| Compound | Space group | Case | Functional | Remark | Result | experimental value |
|---|---|---|---|---|---|---|
| Cu4RbS3 | P4/mmm | - | DFT-LDA | - | density of states within about 0.2 eV of the Fermi energy 0.501 states/eV per atom | - |
| AgTi3 | Pm-3m | +2% biaxial strain parallel to (001) | GGA-PBEsol | - | density of states within about 0.2 eV of the Fermi energy 1.880 states/eV per atom; mean Fermi speed 1.540 10⁵ m/s | - |
| TaZrHf2O8 | Amm2 | - | AM05 | - | calculated band gap 0.0 eV | - |
| CoFeAs2 | Pmn21 | -1.2% biaxial strain parallel to (001) | GGA-PBE | - | calculated band gap 0.0 eV | - |
| CdCaPI | Pmm2 | pressurized to 1 GPa | r²SCAN | - | lowest zone-center optical phonon frequency (negative if imaginary) 31.70 cm^-1 | - |
| tetragonal rutile SnO2 | - | +2% biaxial strain parallel to (001) | SCAN | without LO-TO splitting | highest Γ-point phonon frequency 745 cm^-1 | unstrained SnO2 (P42/mnm): highest zone-centre phonon = 781 cm⁻¹ (Raman) |
| orthorhombic MgSiN2 | Pna21 | - | HSE06@PBE | - | calculated min. direct gap 6.150 eV | MgSiN2 (Pna21): smallest direct gap = 6.35 eV (film, optical transmittance) |
| GaInO3 | R3c | - | GGA-PBE | - | mean atomic volume 11 A^3/atom | GaInO3 (P63/mmc): volume = 11.42 Å³/atom (diffraction) |
| Hf2PbSiO8 | Pm | - | r²SCAN | - | directionally averaged hole effective mass (harmonic mean) 2.076 m_0 | - |
| Ga2In2Se3Te | Fmm2 | - | GGA-PBEsol | - | mean atomic volume 26 A^3/atom | - |
| Pd2Co2GeSi3 | Pm | at the lattice parameters of Co2Ni2GeSi3 | GGA-PBEsol | - | average nearest-neighbor distance 2.247 Å; mean distance between the palladium site and the 10 closest atoms 2.546 Å | - |
| SiP2O7 | P63/m | relaxed from P63 | GGA-PBEsol | - | mass density 2.862 g/cc; average nearest-neighbor distance 1.550 Å; a 4.739 Å; c-axis lattice parameter 12.05 Å; smallest separation between any silicon atom and another atom 1.769 Å | SiP2O7 (AIII, monoclinic, P21/c): density = 3.046 g/cm³ (single crystal, X-ray density, X-ray diffraction) |
| SnPbCl4 | C2/m | - | DFT-LDA | - | calculated min. direct gap 2.574 eV | - |
| RuOS | Pmn21 | -1.6% biaxial strain in the (001) plane | HSE06@PBE | - | calculated min. direct gap 2.787 eV | - |
| PbV2SnO6 | Fm-3m | - | PET-OMat-S (machine-learned potential) | - | lowest zone-center optical phonon frequency (negative if imaginary) -485.9 cm^-1 | - |
| ε-FeSi | - | +1.6% biaxial strain parallel to (001) | r²SCAN | - | strain energy 7.926 meV per atom; mean biaxial stress (tension positive) 7.338 GPa | - |
| PdPTe | Cm | [100] axis strained uniaxially by +2% | MACE-MPA-0 (machine-learned potential) | doubtful: it relaxed to a cell whose proportions differ from the given one's by over 8% | mean atomic volume 20 A^3/atom | - |
| CdCl2 | R-3m | [11-20] axis strained uniaxially by +1% | PET-OMat-S+D3(BJ) (machine-learned potential) | - | strain energy 0.340 meV per atom; σ (uniaxial, tension positive) 0.419 GPa | - |
| La2S2Se | P-3m1 | - | r²SCAN+D3(BJ) | - | calculated min. direct gap 2.306 eV | - |
| alpha-quartz GeO2 | - | +2.4% biaxial strain parallel to (0001) | GGA-PBE | - | static relative permittivity 6 | unstrained GeO2 (phase not stated): static permittivity = 7.44 (in the basal plane, 298 K, infrared) |
| Pb4SnSe5 | I4/mmm | -1.6% uniaxial strain along [001] | GGA-PBE | - | strain energy 2.953 meV per atom; σ (uniaxial, tension positive) -2.034 GPa | - |
| MnS | Cmc21 | applied [100]–[010] shear of +4.5% | MACE-MPA-0 (machine-learned potential) | doubtful | strain energy 1.191 meV per atom; shear stress 0.373 GPa | - |
| Zn2CdMgO4 | P3m1 | - | GGA-PBE | - | mean atomic volume 13 A^3/atom | - |
| 10H-SiC | P3m1 | -1% uniaxial strain along [0001] | GGA-PBEsol | - | a 3.081 Å; c-axis lattice parameter 24.93 Å; mass density 3.249 g/cc; average nearest-neighbor distance 1.878 Å; shortest Si–X distance (X in the first shell) 1.875 Å; maximum distance from Si to its first-shell neighbors 1.884 Å | unstrained SiC (10H, P3m1): a = 3.08, c = 25.18 Å; unstrained SiC (phase not stated): density = 3200 kg/m³, or 3.2 g/cm³ (filament) |